In experiments on Ag3 Au1 Se2 (I4132), the formation enthalpy is -77.17 kJ/mol (powder, 298.15 K, EMF of solid-state galvanic cells).
Q: What does DFT-LDA give for Ag3 Au1 Se2 [R32] (remark: doubtful: it includes the strain energy of another functional's geometry)?
A: The E_form is 0.10 eV per atom.